DFT results

Within DFT-PBE, wurtzite GaN (+0.75% biaxial strain parallel to (0001)) is found to have a volume of 12 Å³ per atom. When unstrained GaN (P63mc) is measured, the volume is 11.52 Å³/atom (diffraction).

cubic CsO$_{4}$Cl (space group F$\bar{4}$3m, cubic) was studied in DFT-r2SCAN, where its volume equals 20 Å³ per atom. Experimentally, it has a volume of 21.01 Å³/atom (diffraction).

Within DFT-r2SCAN, In$_{5}$Al$_{3}$N$_{4}$P$_{4}$ (space group P3m1, trigonal) (+2% biaxial strain parallel to (0001)) is found to have a volume of 19 Å³ per atom.

Within rev-vdW-DF2, SnPbSTe (space group Pmn2$_{1}$, orthorhombic) (-3% biaxial strain parallel to (010)) is found to have a volume of 28 Å³ per atom.

In$_{5}$AlN$_{6}$ (space group Cm, monoclinic) (pressure: 7.5 GPa) was studied in SevenNet-l3i5 (machine-learned potential), where its volume equals 14 Å³ per atom.

CoNiCu (space group Imm2, orthorhombic) (+3% biaxial strain parallel to (100)) was studied in DFT-PBEsol, where its volume equals 11 Å³ per atom.

MnO2 (space group P42nm) was studied in CHGNet 0.3.0 (machine-learned potential), where its volume equals 10 Å³ per atom. Experiment gives MnO2 (P42/mnm) a volume of 9.25 Å³/atom (diffraction).

GaAlN2 (space group P3m1) (P3m1 order with 12% unlike pairs) was studied in DFT-PBE, where its volume equals 11 Å³ per atom.

SbTe (space group P63/mmc) (started as wurtzite) was studied in PET-OMAD-S (machine-learned potential), where its volume equals 38 Å³ per atom.

C15 CaAl$_{2}$ was studied in DFT-PBE, where its volume equals 22 Å³ per atom. Experimentally, it has a volume of 21.49 Å³/atom (diffraction).

Within DFT (LDA), fcc La (space group Fm$\bar{3}$m, cubic) is found to have a volume of 35 Å³ per atom. Experiment gives it a volume of 37.30 Å³/atom (diffraction).

Al1 Bi1 Ni6 (space group Pmm2) was studied in DFT (LDA), where its volume equals 12 Å³ per atom.